First-principles data

Q: What does GGA-PBE give for FeNiB$_{2}$ (space group Pmn2$_{1}$, #31) (-1.2% (001) biaxial strain)?
A: The distance from iron to the furthest atom in its first coordination sphere is 2.154 angstrom and the strain component in the direction normal to (001) is 1.057 %.

Q: What does r²SCAN give for epsilon-TaN (space group P$\bar{6}$2m, #189) (+2% (0001) biaxial strain) (remark: doubtful)?
A: The D(E) averaged from about 0.2 eV below to about 0.2 eV above E$_{F}$ is 0.088 states/eV per atom.

Q: What does PET-MAD-S 1.6 (machine-learned potential) give for cubic perovskite CsZnF$_{3}$?
A: The B$_{0}$ is 76 GPa.

Task: estimate the PBE0@PBE result for Nb$_{2}$SnO$_{6}$ (space group P$\bar{3}$m1, #164) (under 2 GPa pressure).
Answer: calculated band gap E$_{g}$ 2.87 eV
When Nb2SnO6 (C2/c) at ambient pressure is measured, the band gap is 2.4 eV.

Q: What does GGA-PBE give for SnGeO4 (space group Cmmm)?
A: The heat of formation is -1.58 eV atom⁻¹.

Q: What does MACE-MPA-0 (machine-learned potential) give for InAgTe$_{2}$ (space group P$\bar{4}$2$_{1}$m, #113)?
A: The average volume per atom is 29.7 Å³ per atom.
In the lab, InAgTe2 (I-42d) shows a volume of 33.02 Å³/atom (diffraction).

Q: What does MACE-MPA-0 (machine-learned potential) give for V$_{2}$Al$_{5}$ (space group P4/mbm, #127) (-0.5% [100] uniaxial strain)?
A: The average volume per atom is 15.7 Å³ per atom.

Q: What does GFN1-xTB (tight binding) give for PbSi$_{6}$C$_{5}$Ge$_{2}$ (space group R3m, #160)?
A: The D(E) averaged from about 0.4 eV below to about 0.4 eV above E$_{F}$ is 0.146 states/eV per atom.